Compound; Symmetry; Case; Method; Remark; Result; lab value
Hg2Zn3SeTe4; Imm2; +3% biaxial strain in the (001) plane; DFT (LDA); -; volume per atom 28.9 Å³ per atom; -
ordered Cd0.5Zn0.5Te; P-4m2; +0.8% [001] uniaxial strain; PBEsol+D3(BJ); -; average electron effective mass 0.08 m₀; -
ZnCuOS; Pmmm; -; MACE-MPA-0 (machine-learned potential); without LO-TO splitting; highest Γ-point phonon frequency 731 cm-1; -
ordered ScIn0.5Ga0.5O3; R32; R32-type order, 100% pairs of dissimilar atoms; DFT-PBE; -; average electron effective mass 0.38 m₀; -
dolomite-type Mg0.5Cd0.5CO3; -; -; DFT-PBEsol; -; "ρ_calc 4.150 g cm⁻³; average distance from each atom to its closest neighbor 1.471 Å; unit-cell edge length a 4.794 Å; cell length c 15.48 Å; mean distance between the magnesium site and the 6 closest atoms 2.086 Å"; a = 4.777, c = 15.641 Å (diffraction)
petedunnite (CaZnSi2O6); C2/c; -; DFT-r2SCAN; -; average electron effective mass 0.42 m₀; -
hcp Ta; -; -; DFT-PBE; -; "electronic density of states near the Fermi level (within about 0.2 eV) 1.302 states/eV per atom; average Fermi velocity 4.617 10⁵ m/s; relative total energy (P42/mnm phase taken as zero) 278.0 meV per atom"; -
ordered Cd0.5Mg0.5CS3; R-3; (0001) plane strained biaxially by +1%; DFT-r2SCAN; -; (0001) out-of-plane strain -1.137 %; -
TaSbSe5; P2/m; -; MACE-MPA-0 (machine-learned potential); -; ΔE_f -0.18 eV atom⁻¹; -
CsLiSnN2; P-4m2; -0.5% biaxial strain in the (001) plane; GW (G₀W₀@PBE); -; calculated E_gap 1.25 eV; -
AuCuSnBi; Pmm2; -; DFT-PBE; -; electronic density of states near the Fermi level (within about 0.2 eV) 0.412 states/eV per atom; -
cubic perovskite RbCdF3; -; -; BLYP; without LO-TO splitting; highest Γ-point phonon frequency 352 cm-1; -